Simulation summary

Q: What does DFT (r2SCAN) give for norsethite BaMg(CO$_3$)$_2$ (space group R-3m)?
A: The shear modulus of elasticity is 36.9 GPa, the modulus of elasticity is 96.1 GPa, the lateral contraction ratio ν is 0.30, the ρ$_{calc}$ is 3.86 g/cm³, the bulk modulus (K) is 73.7 GPa and the elastic anisotropy (universal index) is 2.7.
When BaMg(CO3)2 (R-3c) is measured, the bulk modulus is 66.2 GPa (single crystal, single-crystal X-ray diffraction in a diamond-anvil cell). When BaMg(CO3)2 (norsethite) is measured, the density is 3.838 g/cm³ (298 K, X-ray cell volume).

Q: What does DFT (r2SCAN) give for Hf2GaAl3 (space group R-3m)?
A: The shear modulus of elasticity is 103 GPa, the modulus of elasticity is 243 GPa, the lateral contraction ratio ν is 0.18, the ρ$_{calc}$ is 8.32 g/cm³, the bulk modulus (K) is 128 GPa and the elastic anisotropy (universal index) is 0.02.

Q: What does r²SCAN+U give for Fe$_3$OF$_5$ (space group C2/m)?
A: The shear modulus of elasticity is 42.6 GPa, the modulus of elasticity is 114 GPa, the lateral contraction ratio ν is 0.34, the ρ$_{calc}$ is 4.37 g/cm³, the bulk modulus (K) is 120 GPa and the elastic anisotropy (universal index) is 1.6.

Task: estimate the DFT (r2SCAN) result for V$_3$Ir$_5$ (space group Amm2).
Answer: shear modulus of elasticity 169 GPa, modulus of elasticity 429 GPa, lateral contraction ratio ν 0.27, ρ$_{calc}$ 16.8 g/cm³, bulk modulus (K) 312 GPa and elastic anisotropy (universal index) 0.15

Q: What does DFT (r2SCAN) give for MgZnHfO$_4$ (space group Imma)?
A: The shear modulus of elasticity is 76.7 GPa, the modulus of elasticity is 198 GPa, the lateral contraction ratio ν is 0.29, the ρ$_{calc}$ is 6.78 g/cm³, the bulk modulus (K) is 154 GPa and the elastic anisotropy (universal index) is 0.53.

Task: estimate the DFT (r2SCAN) result for Zr$_2$Fe$_2$In (space group Cmmm).
Answer: shear modulus of elasticity 48.0 GPa, modulus of elasticity 125 GPa, lateral contraction ratio ν 0.31, ρ$_{calc}$ 7.44 g/cm³, bulk modulus (K) 107 GPa and elastic anisotropy (universal index) 2.1

Task: estimate the DFT (r2SCAN) result for V$_3$CoRh$_2$ (space group Cmmm).
Answer: shear modulus of elasticity 86.7 GPa, modulus of elasticity 229 GPa, lateral contraction ratio ν 0.32, ρ$_{calc}$ 8.92 g/cm³, bulk modulus (K) 210 GPa and elastic anisotropy (universal index) 1.1

Q: What does r²SCAN+rVV10 give for La2AuTe (space group Cmcm)?
A: The shear modulus of elasticity is 22.7 GPa, the modulus of elasticity is 61.1 GPa, the lateral contraction ratio ν is 0.34, the ρ$_{calc}$ is 8.15 g/cm³, the bulk modulus (K) is 64.6 GPa and the elastic anisotropy (universal index) is 2.1.

Q: What does r²SCAN+U give for Ba$_3$CrTi$_2$O$_9$ (space group C2/m)?
A: The shear modulus of elasticity is 116 GPa, the modulus of elasticity is 286 GPa, the lateral contraction ratio ν is 0.23, the ρ$_{calc}$ is 6.21 g/cm³, the bulk modulus (K) is 174 GPa and the elastic anisotropy (universal index) is 0.13.

Task: estimate the DFT (r2SCAN) result for CaCu$_3$Se$_3$ (space group R-3).
Answer: shear modulus of elasticity 22.5 GPa, modulus of elasticity 59.6 GPa, lateral contraction ratio ν 0.32, ρ$_{calc}$ 5.48 g/cm³, bulk modulus (K) 55.7 GPa and elastic anisotropy (universal index) 0.84

Task: estimate the DFT (r2SCAN) result for Ca$_3$RhCu (space group Pmmn).
Answer: shear modulus of elasticity 15.0 GPa, modulus of elasticity 39.5 GPa, lateral contraction ratio ν 0.31, ρ$_{calc}$ 3.78 g/cm³, bulk modulus (K) 32.1 GPa and elastic anisotropy (universal index) 3.2

Task: estimate the DFT (r2SCAN) result for V$_2$CoSi (space group Ama2).
Answer: shear modulus of elasticity 105 GPa, modulus of elasticity 271 GPa, lateral contraction ratio ν 0.29, ρ$_{calc}$ 6.57 g/cm³, bulk modulus (K) 211 GPa and elastic anisotropy (universal index) 0.12